Computed values

## trigonal Sc3Pd2Cu (P-3m1)
r²SCAN+rVV10 results
volume: 17.4 A^3/atom

## chalcopyrite AGSe, P = 2 GPa
HSE06 results
volume: 24.2 A^3/atom
measured: AgGaSe2 (I-42d) at ambient pressure: volume 24.26 Å³/atom (diffraction)